DFT results

Mo₂InRbO₈ in No. 164 was studied in MS2, where its calculated direct gap Eg,dir equals 4.549 eV.
Within HSE, LiLuSSe in No. 12 is found to have a calculated direct gap Eg,dir of 2.783 eV.
Within HSE, MoBi₂O₆ in No. 41 is found to have a calculated direct gap Eg,dir of 3.127 eV.
Cd₂Pb₄TeSSe₄ in No. 5 (-1.6% biaxial strain in the (100) plane) was studied in M06-SX, where its calculated direct gap Eg,dir equals 1.117 eV.
15R-ZnS in R3m was studied in HSE, where its calculated direct gap Eg,dir equals 3.438 eV. Experimentally, ZnS (zincblende, F-43m) has a band gap of 3.8 eV (direct).
Within r2SCAN+D3(BJ), CBr3F3Ge in C2/m (on the lattice of CCl3F3Ge) is found to have a calculated direct gap Eg,dir of 3.704 eV.
YNbSe4 in C2/c was studied in HSE, where its calculated direct gap Eg,dir equals 0.707 eV.
Within WC, GeSiO4 in Cmmm is found to have a calculated direct gap Eg,dir of 3.296 eV.
TiHf₂SiO₈ in No. 10 (at 6 GPa) was studied in HSE, where its calculated direct gap Eg,dir equals 3.923 eV.
Within r2SCAN+rVV10, MoO3-II in P21/m (-1.5% uniaxial strain along [100]) is found to have a calculated direct gap Eg,dir of 2.857 eV. As measured, MoO3 (orthorhombic alpha-MoO3, Pnma) has a smallest direct gap of 3.2 eV (nanostructure, diffuse reflectance spectroscopy).
Within GGA-PBEsol, alpha-B in R-3m (+0.8% biaxial strain in the (11-20) plane) is found to have a calculated direct gap Eg,dir of 1.675 eV. Experiment gives B (amorphous) a smallest direct gap of 1.38 eV (film, from spectral dependence of imaginary permittivity, optical constants).
Al₄Sc₂InN₇ in No. 160 (+2% biaxial strain in the (0001) plane) was studied in evGW0@r2SCAN, where its calculated direct gap Eg,dir equals 2.827 eV.